Computed values

tetragonal InTe2Tl | HSE06 | calculated least direct gap: 1.20 eV
B11 AgTi | r2SCAN | cohesive energy: 3.82 eV per atom
cubic Laves phase HfZn2 | r2SCANh | Debye temperature: 363 K; vs measured: Debye temperature = 289 K (calorimetric, low-temperature thermal measurement)
BaMn2Sb2 (I4/mmm, no. 139) | rev-vdW-DF2 | calculated least direct gap: 0.28 eV; vs measured: band gap = 0.41 eV (tetragonal ThCr2Si2-type, four-probe electrical resistivity)
Ga2S4Sr (Fddd, no. 70) | r2SCANh | static dielectric constant: 8.4; vs measured: static permittivity = 14 (orthorhombic)
EuPO4 (P21/c) | B3LYP | calculated least direct gap: 2.76 eV
B2 ClCs | BEEF-vdW | TO phonon at Γ: 69.5 cm⁻¹; vs measured: zone-centre TO phonon = 99 cm⁻¹ (infrared reflectivity oscillator fit)
HoPt2 (Fd-3m) | r2SCAN+rVV10 | lattice constant a: 7.582 Å; vs measured: a = 7.586 Å (diffraction)
half-Heusler BiErPd | BEEF-vdW | elastic constant C33: 116 GPa | elastic constant C44: 37.5 GPa | elastic constant C66: 37.5 GPa
ilmenite-type CoO3Ti | revPBE (remark: of the electrons alone, at long wavelengths) | refractive index: 3.50 | birefringence: 0.921
hcp Tm | PBE+D3 | bulk modulus: 48 GPa; vs measured: bulk modulus = 45.1 GPa (polycrystal, 300 K)
Au2Nb (P6/mmm, no. 191) | revPBE+D3 | volume: 16.6 Å³/atom; vs measured: volume = 16.69 Å³/atom (diffraction)